Within r²SCAN, Sc6MgNi2 [Immm] is found to have an energy of formation of -0.2 eV per atom. CaFe2O4-type CaGa$_{2}$O$_{4}$ was studied in HSEsol, where its energy of formation equals -2.4 eV per atom. Within vdW-DF3-opt2, ilmenite-type ZnTiO$_{3}$ [R-3, No. 148] is found to have an energy of formation of -2.6 eV per atom. As measured, it has a formation enthalpy of -309.1 kcal/mol (298 K). Within r²SCAN, Y$_{2}$MgN [Cmcm, No. 63] (NSP calculation) is found to have an energy of formation of -1.0 eV per atom. Within r²SCAN, Cu2MgGeSe4 [I-42m] is found to have an energy of formation of -0.6 eV per atom. CuFe2V3O12 [P-1] was studied in r²SCAN+U, where its energy of formation equals -1.9 eV per atom. Within r²SCAN, Ti4CN3 [Cmmm] is found to have an energy of formation of -1.7 eV per atom. AgAlSiTe$_{4}$ [I-4, No. 82] was studied in r²SCAN, where its energy of formation equals -0.3 eV per atom. Ba2NbVO6 [I4/mmm] was studied in r²SCAN, where its energy of formation equals -3.1 eV per atom. Within r²SCAN, ordered AgIn$_{0.5}$Al$_{0.5}$O$_{2}$ [P-3m1, No. 164] is found to have an energy of formation of -1.6 eV per atom. Within r²SCAN+rVV10, Ni3Bi2S2 [C2/m] is found to have an energy of formation of -0.3 eV per atom. Within r²SCAN, YMoN$_{3}$ [Pna2$_{1}$, No. 33] is found to have an energy of formation of -1.1 eV per atom. Within r²SCAN, IrCuB [Fdd2, No. 43] is found to have an energy of formation of -0.2 eV per atom. Within LDA, Sc$_{2}$ZrAg [Fm-3m, No. 225] is found to have an energy of formation of 0.1 eV per atom. Within r²SCAN, Fe4Co3Ge [R-3m] is found to have an energy of formation of 0.0 eV per atom. Within r²SCAN, Ta$_{2}$VC$_{3}$ [C2/m, No. 12] is found to have an energy of formation of -0.6 eV per atom. Within r²SCAN, LuIrSn [P-62m, No. 189] is found to have an energy of formation of -0.9 eV per atom. Within r²SCAN+rVV10, monoclinic GeAs is found to have an energy of formation of -0.1 eV per atom. Y$_{2}$Au$_{2}$In [P4/mbm, No. 127] was studied in r²SCAN, where its energy of formation equals -0.9 eV per atom. SiTeS [Ima2, No. 46] was studied in HSE06+D3, where its energy of formation equals -0.3 eV per atom. La3ZnSi2 [Pnma] was studied in r²SCAN+rVV10, where its energy of formation equals -0.7 eV per atom. Within r²SCAN, Ti$_{3}$Mo$_{2}$Si$_{3}$ [Amm2, No. 38] is found to have an energy of formation of -0.6 eV per atom. Within r²SCAN, BaGa$_{4}$O$_{7}$ [Pnma, No. 62] is found to have an energy of formation of -2.3 eV per atom. Within rev-vdW-DF2, Cs$_{2}$P$_{2}$S$_{6}$ [Immm, No. 71] is found to have an energy of formation of -0.7 eV per atom. Within r²SCAN, Ba$_{2}$GeAs$_{2}$ [P2$_{1}$/c, No. 14] is found to have an energy of formation of -1.1 eV per atom. Within r²SCAN, Th$_{3}$HgC [Pm-3m, No. 221] is found to have an energy of formation of -0.3 eV per atom. Within HSEsol, MgBe$_{2}$Se$_{3}$ [Cmc2$_{1}$, No. 36] is found to have an energy of formation of -1.1 eV per atom. orthorhombic Ca2Si [Pnma] was studied in r²SCAN, where its energy of formation equals -0.5 eV per atom. When it is measured, the formation enthalpy is -168 kJ/mol, or -0.5804 eV/atom (powder, 298 K, Knudsen effusion mass spectrometry and microbalance). Within r²SCAN, BiNbO4 [Pnna] is found to have an energy of formation of -2.3 eV per atom. Within r²SCAN, ScCrC$_{2}$ [P6$_{3}$/mmc, No. 194] is found to have an energy of formation of -0.4 eV per atom. ordered Hg$_{0.5}$Zn$_{0.5}$PbSb$_{2}$ [I-4, No. 82] was studied in r²SCAN+rVV10, where its energy of formation equals 0.1 eV per atom. CsGaP [Immm] was studied in HSE06, where its energy of formation equals -0.4 eV per atom.